DFT results

At the DD-r²SCANH with spin-orbit coupling level, K2Te2Zn [Ibam] shows a computed bandgap energy of 3.3 eV. In experiments on it, the band gap is 3.0 eV (powder, optical).